Simulation summary

According to hybrid DFT (HSE06), zinc-blende CrN has a calculated band gap of 0.0 eV.

At the hybrid DFT (HSE06) level, Ca$_2$MgMoN$_4$ (calcium magnesium molybdenum nitride) (space group Pmn2$_1$, No. 31) shows a calculated band gap of 3.6 eV.

At the r2SCAN+rVV10 level, MgHg3Br8 (space group R-3m) shows a calculated band gap of 2.0 eV.

At the hybrid DFT (HSE06) level, Rb4FeTeCl12 (space group P4/mmm) shows a calculated band gap of 0.0 eV.

According to hybrid DFT (HSE06), FeSO$_3$·3H$_2$O (space group P2$_1$/c, No. 14) has a calculated band gap of 4.2 eV.

At the hybrid DFT (HSE06) level, BaHg$_2$(BO$_3$)$_2$ (space group P$\bar{1}$, No. 2) shows a calculated band gap of 2.8 eV.

At the hybrid DFT (HSE06) level, cubic Cs2TiI6 shows a calculated band gap of 1.8 eV. In experiments on Cs2TiI6 (Fm-3m), the optical gap is 1.02 eV (powder, indirect optical onset).

According to hybrid DFT (HSE06), BiCoRhO$_6$ (bismuth cobalt rhodium oxide) (space group P312, No. 149) has a calculated band gap of 0.0 eV.